Calculated properties

[hybrid DFT (HSE06)] Al4Ru5Ta [P4/mmm]: softest optical mode frequency at q = 0 (negative if unstable) = 69.67 cm⁻¹
[DFT (r2SCAN)] alpha-titanium [P63/mmc], uniaxial [0001] strain of -2%: mean atomic volume = 17 Å3/atom [measured: unstrained Ti (P63/mmc): volume 17.66 Å³/atom (diffraction)]
[PET-MAD-S 1.6 (machine-learned potential)] rhombohedral perovskite potassium metaniobate, uniaxial [11-20] strain of +3%: energy relative to the unstrained structure = 3.065 meV/atom, uniaxial stress σ (positive in tension) = 3.112 GPa
[PET-OMAD-S (machine-learned potential)] Cd4MgSeTe4 [I-4m2]: heat of formation = -0.5 eV per atom
[DFT (r2SCAN)] RuNi2Cu [P-6m2], -2.25% uniaxial strain along [1-100], other dimensions held: average nearest-neighbor distance ⟨d_NN⟩ = 2.495 Å, shortest Ru nearest-neighbour distance = 2.515 Å, maximum first-shell bond length around ruthenium = 2.576 Å
[r²SCAN0] Al2SSe2 [I41md], using the Ga2SSe2 cell parameters: computed minimum direct energy gap = 4.553 eV
[WC] V6WGe [Pm-3]: density of states within about 0.2 eV of the Fermi energy = 0.836 states/eV per atom
[PET-OMAD-S+D3(BJ) (machine-learned potential)] Cd5S3Te2 [I-4m2], uniaxial [001] strain of -0.75%: energy relative to the unstrained structure = 0.099 meV/atom, uniaxial stress σ (positive in tension) = -0.139 GPa
[evGW0@r²SCAN] SnGeSTe [R3m] (remark: doubtful: the gap is so narrow that the bands may be crossed or inverted): computed band gap E_g = 0.1 eV
[hybrid DFT (HSE06)] Ti2ZrHfGe2Si6 [C2]: density of states within about 0.4 eV of the Fermi energy = 0.274 states/eV per atom, maximum phonon frequency at Γ (simulation cell) = 398.8 cm⁻¹, enthalpy of mixing ΔH_mix from the C2 end members HfTiGeSi3 and ZrTiGeSi3 = 0.014 meV/atom
[hybrid DFT (HSE06)] InCa3O [Pm-3m]: density of states within about 0.4 eV of the Fermi energy = 0.448 states/eV per atom
[hybrid DFT (HSE06)] RhSbSe [P213], at p = 10 GPa: computed minimum direct energy gap = 1.626 eV
[hybrid DFT (HSE06)] CdAu2SiS3Te [Cm]: computed band gap E_g = 1.0 eV
[DFT (PBEsol)] Lu2CaS3 [P-3m1]: density of states within about 0.2 eV of the Fermi energy = 0.306 states/eV per atom
[DFT (PBEsol)] AgYBaS2Se [Cmcm]: softest optical mode frequency at q = 0 (negative if unstable) = 33.67 cm⁻¹
[PET-OMAD-S (machine-learned potential)] W3RuCN3 [P-6m2]: mean atomic volume = 10 Å3/atom